DFT results

Crystal; Symmetry; Case; observed; Functional; Remark; Result
MgSiO3 post-perovskite; Cmcm; Ru substituting for Mg, 1 in 12; -; r²SCAN+D3(BJ); -; substitution energy E_sub 6.99 eV
Bi2PbS4; R-3m, rhombohedral; 2D form, 2-layer stack; -; DFT-HSE06; -; electron affinity (EA) 5.12 eV
Ir7Ni; Fm-3m; -; -; HSE12s; doubtful: the run may have ended in a false, metastable or unconverged electronic or spin state; "N(E) within ~0.4 eV of EF 0.555 states/eV per atom; spin polarization ratio near the Fermi energy -19.75 %; maximum local spin moment 1.508 μB"
Nb2Hf2C3; C2/m, monoclinic; -; -; r²SCAN-L; doubtful: it includes the strain energy of another functional's geometry; heat of formation -0.87 eV per atom
Na5HF4; C2/m, monoclinic; -; -; DFT-r2SCAN; doubtful; hole effective mass (harmonic mean over directions) 3.243 mₑ
HfW2O8 (hafnium tungstate); C2/m, monoclinic; -; -; r²SCAN+D3(BJ); -; electron band mass 0.85 mₑ
Ir2Ti3Si3; Cmcm, orthorhombic; silver on the iridium site, 1 in every 12 substituted; -; DFT-HSE06; doubtful: it includes the strain energy of another functional's geometry; substitution energy E_sub 2.75 eV
RbBe4As3; C2/m; -; -; CAM-B3LYP; -; computed band gap 3.69 eV
Ga2In5As7; I-4m2, tetragonal; neutral arsenic vacancy defect (site 2 of 4), 28 atoms per supercell, pure elements as reference; -; SOGGA; doubtful: it includes the strain energy of another functional's geometry; defect formation enthalpy ΔHf 2.40 eV
monteponite (cadmium oxide); -; -; -; vdW-DF-C09; -; N(E) within ~0.4 eV of EF 0.291 states/eV per atom
Sr-åkermanite (strontium magnesium disilicate); -; -; volume 13.81 Å³/atom (293 K, diffraction); DFT-HSE06; -; V/N 13.9 Å3/atom
Al8Ir2Ti; Immm, orthorhombic; lead on the aluminum site (next to 7 Al, 3 Ir and 1 Ti), 4.17% Pb-doped; -; r²SCAN+SOC; doubtful: the average over energy may be far from the value at the Fermi level itself, and can even change the other way; N(E) within ~0.4 eV of EF 0.273 states/eV per atom
BiPt2Sb; P-6m2, hexagonal; neutral platinum vacancy defect, 32-atom supercell; -; DFT-r2SCAN; -; N(E) within ~0.4 eV of EF 0.481 states/eV per atom
CdAg2SiS3Se; Cm, monoclinic; arsenic on the selenium site, 1 in every 4 substituted; -; DFT (LDA); doubtful: it includes the strain energy of another functional's geometry; substitution energy E_sub 1.37 eV
HfNH; F-43m, cubic; (110) surface plane, 10.4 Å thick film; -; DFT-PBEsol; -; surface energy σ 1.61 J/m²
Sn2In2AgAu7; C2/m, monoclinic; bismuth on the tin site, 1 in every 4 substituted; -; PET-OMat-S (machine-learned potential); -; substitution energy E_sub 0.36 eV
Sc5GeS5; C2/m, monoclinic; chlorine on the sulfur site (site 2 of 3), 1 in every 20 substituted; -; BEEF-vdW; doubtful: it includes the strain energy of another functional's geometry; substitution energy E_sub 0.55 eV
GaZnNb; P4/nmm, tetragonal; (100) surface plane, 7.3 Å thick film; -; DFT-r2SCAN; -; "mean nearest-neighbour distance 2.568 angstrom; slab thickness between the outermost nuclei 6.208 angstrom; minimum distance between any two atoms 2.494 angstrom"
Cr5Ir; P4/mmm; (110) surface, 6.0 Å film; -; SOGGA; -; "N(E) within ~0.2 eV of EF 1.332 states/eV per atom; maximum local spin moment 0.000 μB"
Rh2Ni3; R-3m; -; -; PBEsol+DMFT; -; computed band gap 0.00 eV
K2Ca2SbBi; P4mm, tetragonal; neutral potassium vacancy defect (next to 1 Sb), 24-atom supercell; -; BEEF-vdW; -; "computed maximum bandgap in the neighbourhood of the Fermi energy 1.224 eV; computed energy gap between occupied and unoccupied states 0.000 eV"
Co5BSi2; I4/mcm; (101) surface, 7.7 Å film; -; DFT-r2SCAN; -; "mean nearest-neighbour distance 2.130 angstrom; slab thickness between the outermost nuclei 6.671 angstrom; minimum distance between any two atoms 1.944 angstrom"
NbK7As4; Pmn2_1, orthorhombic; strontium on the potassium site (3-fold site), 1 in every 14 substituted; -; DFT (LDA); doubtful: the moment doesn't fit the electron count, so bands are partly filled on this k-mesh; "net magnetic moment of the simulation cell (spin only) 0.834 μB; maximum local spin moment 0.207 μB"
Ac2S2Te; P-3m1, trigonal; (11-20) surface plane, 9.7 Å thick film; -; DFT-r2SCAN; -; computed band gap 2.31 eV
HgCd3Se2Te2; Pm, monoclinic; phosphorus on the selenium site (next to 3 Cd and 1 Hg), 1 in every 8 substituted; -; MS-B86bl; doubtful: it includes the strain energy of another functional's geometry; substitution energy E_sub 1.70 eV
Zr3GeSi; C2/m; neutral Zr vacancy (next to 4 Ge and 2 Si), 30-atom cell; -; DFT-HSE06; -; N(E) within ~0.4 eV of EF 0.568 states/eV per atom
RhRuSrP2; I-4m2, tetragonal; -; -; PET-MAD-S 1.6 (machine-learned potential); -; incompressibility 92 GPa
SnCa3Sr3Si2; P-62c, hexagonal; -; -; DFT-HSE06; doubtful: it includes the strain energy of another functional's geometry; formation energy referenced to the P-62m phases of SrCaSn and SrCaSi 11.43 meV atom⁻¹
La2Te5; P2_1/m, monoclinic; -; -; HSE12s; -; N(E) within ~0.4 eV of EF 0.189 states/eV per atom
TiTl2LiCl6; R-3, rhombohedral; (10-10) surface plane, 6.0 Å thick film; -; DFT-r2SCAN; -; surface energy σ 0.21 J/m²
NbMo8; I4/mmm; (110) surface, 13.3 Å film; -; DFT (LDA); -; computed band gap 0.00 eV
Ni2Cu3AlIn4; Cm; -; -; MACE-MPA-0 (machine-learned potential); -; heat of formation -0.12 eV per atom